Q: What does DFT-PBE give for W4TiCN4 in P3m1?
A: The a-axis length is 2.887 Å, the length of lattice vector c is 14.29 Å, the crystal density is 13.70 g/cm^3 and the mean nearest-neighbour distance is 2.176 Å.

Task: estimate the DFT-PBE result for La2ScNb in Pmm2.
Answer: ΔE_f 0.44 eV per atom

Task: estimate the DFT-PBEsol result for NiTe2Zn in No. 164 (remark: without LO-TO splitting).
Answer: highest phonon wavenumber at q = 0 (without LO–TO splitting) 180 1/cm

Q: What does DFT-PBEsol give for a nanosheet of Ga4S3Se (remark: doubtful)?
A: The m_h* (harmonic average over directions) is 2.924 m_e.

Task: estimate the DFT-PBEsol result for γ′-Co4N (in the ferromagnetic phase).
Answer: a-axis length 3.670 Å, crystal density 8.387 g/cm^3 and mean nearest-neighbour distance 1.987 Å
As measured, Co4N (Pm-3m) has a = 3.738 Å.

Task: estimate the PET-OMat-S (machine-learned potential) result for α-LiFeO2-type InLiO2.
Answer: mean atomic volume 11.4 Å^3/atom

Task: estimate the DFT-PBEsol result for 4H-CSi in No. 186 ((11-20) plane strained biaxially by -0.8%).
Answer: strain perpendicular to the (11-20) plane 0.301 %

Task: estimate the DFT-r2SCAN result for Pb8Se7Te in No. 12.
Answer: a-axis length 15.24 Å, lattice constant b 8.798 Å, length of lattice vector c 7.626 Å, crystal density 8.052 g/cm^3, mean nearest-neighbour distance 3.093 Å and β (conventional cell) 109.4 degrees

Task: estimate the WC result for HfNi2PtSi4 in No. 6 (remark: doubtful: it includes the strain energy of another functional's geometry).
Answer: ΔE_f -0.53 eV per atom

Q: What does DFT-PBE give for omega-phase Ti ((11-20) plane strained biaxially by -0.8%)?
A: The near-Fermi-level density of states (DOS, window half-width ≈ 0.2 eV) is 0.989 states/eV per atom, the energy relative to the unstrained structure is 1.507 meV/atom and the mean in-plane stress σ_∥ (positive = tensile) is -1.835 GPa.

Task: estimate the DFT-PBE result for Ba2ZrTiO6 in Fm-3m.
Answer: ΔE_f -3.22 eV per atom

Q: What does DFT-PBE give for CrNb3P3 in No. 63?
A: The largest single-site spin moment (m_max) is 2.290 Bohr magnetons.